Simulation summary

SnSi3CGe3 [R3m, no. 160] was studied in MACE-MPA-0 (machine-learned potential), where its ΔEf equals 0.22 eV atom⁻¹.
Within r2SCAN, Ti3Zn6SiGe2 [C2/m, no. 12] is found to have a ΔEf of -0.31 eV atom⁻¹.
La2TaVO8 [I-4m2, no. 119] was studied in r2SCAN, where its ΔEf equals -3.40 eV atom⁻¹.
BaBTe3 [P1, no. 1] was studied in mBEEF (remark: doubtful: it includes the strain energy of another functional's geometry), where its ΔEf equals -0.64 eV atom⁻¹.
SnCSi [Imm2, no. 44] was studied in AM05 (remark: doubtful: it includes the strain energy of another functional's geometry), where its ΔEf equals 0.60 eV atom⁻¹.
Measurements on MnCo2Sn (Fm-3m) find a formation enthalpy of -62.5 kJ/mol (give or take 0.029, at 298 K, by direct synthesis calorimetry). L21 MnCo2Sn was studied in PET-OMat-S (machine-learned potential), where its ΔEf equals -0.12 eV atom⁻¹.
CuAgN2C2O2 [C2/m, no. 12] was studied in LDA, where its ΔEf equals 0.26 eV atom⁻¹.
ordered GaP0.5Sb0.5 [Cm, no. 8] was studied in LDA, where its ΔEf equals -0.22 eV atom⁻¹.
Au3PSe4 [Pmn2_1, no. 31] was studied in LAK (remark: doubtful: it includes the strain energy of another functional's geometry), where its ΔEf equals -0.01 eV atom⁻¹.
Zr2NbC3 [I4/mmm, no. 139] was studied in r2SCAN, where its ΔEf equals -0.94 eV atom⁻¹.
LaPd2Al [R-3m, no. 166] was studied in rSCAN, where its ΔEf equals -0.91 eV atom⁻¹.
LiBaZnF6 [P312, no. 149] was studied in PBEsol, where its ΔEf equals -2.71 eV atom⁻¹.
Within r2SCAN, Ca2AuP [Fm-3m, no. 225] is found to have a ΔEf of -1.03 eV atom⁻¹.
When TiAl (P4/mmm) is measured, the formation enthalpy is -17.4 kcal/mol (298 K). Within BEEF-vdW, TiAl [Pnma, no. 62] is found to have a ΔEf of -0.39 eV atom⁻¹.
Ti5InAl4 [P4/mmm] was studied in vdW-DF3-opt2, where its ΔEf equals -0.37 eV atom⁻¹.
Within HSE06, PtAl3 [P2_1/m, no. 11] (remark: doubtful: it includes the strain energy of another functional's geometry) is found to have a ΔEf of -0.57 eV atom⁻¹.
Within mBEEF, Ta2WTi2 [I4mm, no. 107] (remark: doubtful: it includes the strain energy of another functional's geometry) is found to have a ΔEf of 0.08 eV atom⁻¹.
NiAuAgIn2 [P3m1, no. 156] was studied in MACE-MPA-0 (machine-learned potential), where its ΔEf equals -0.06 eV atom⁻¹.
Rh2CuAl5 [Pm, no. 6] was studied in MACE-MPA-0 (machine-learned potential), where its ΔEf equals -0.56 eV atom⁻¹.
WCoGe [P6_3mc, no. 186] was studied in optB86b-vdW, where its ΔEf equals 0.05 eV atom⁻¹.
Within mBEEF, TaVN2 [Pmma] (remark: doubtful: it includes the strain energy of another functional's geometry) is found to have a ΔEf of -0.96 eV atom⁻¹.
Within HSE06, HfNb3S6 [R-3, no. 148] is found to have a ΔEf of -1.29 eV atom⁻¹.
HfZrMo2Si2 [Cm] was studied in rMS-RPBEl, where its ΔEf equals -0.52 eV atom⁻¹.
La4Ni3Ir [Pm] was studied in PBEsol, where its ΔEf equals -0.30 eV atom⁻¹.